DFT results

LDA run on rock-salt TiN (Fm-3m) finished: volume = 9 Å³ per atom; vs measured: volume = 9.51 Å³/atom (diffraction)
PBEsol run on ordered Ge0.5Si0.5O2 (P2) finished: volume = 13 Å³ per atom